Computed values

Within r2SCAN+D4, Zn<sub>3</sub>MgSSe<sub>3</sub> [P3m1, #156] is found to have a volume per atom of 23 Å³/atom.

Within PBEsol, titanite-type CaSi<sub>2</sub>O<sub>5</sub> is found to have a volume per atom of 10 Å³/atom. In the lab, CaSi2O5 (C2/c) shows a volume of 10.00 Å³/atom (diffraction).

La<sub>3</sub>O<sub>4</sub>Br [P4/mmm, #123] was studied in PBEsol, where its volume per atom equals 19 Å³/atom.

SnCdTl<sub>2</sub>Te<sub>4</sub> [I-42m, #121] was studied in SOGGA11, where its volume per atom equals 49 Å³/atom.

ordered InAs<sub>0.75</sub>Sb<sub>0.25</sub> [R3m, #160] was studied in PET-OMAD-S (machine-learned potential), where its volume per atom equals 30 Å³/atom.

Within OFR2, SnSi<sub>4</sub>C [Imm2, #44] (under an applied pressure of 8 GPa) is found to have a volume per atom of 17 Å³/atom.

Within MS-B86bl, PdMn<sub>2</sub>Ge [P4/mmm, #123] is found to have a volume per atom of 15 Å³/atom.

PtBe<sub>5</sub> [F-43m, #216] (-2.4% biaxial strain parallel to (001)) was studied in PBEsol, where its volume per atom equals 8 Å³/atom.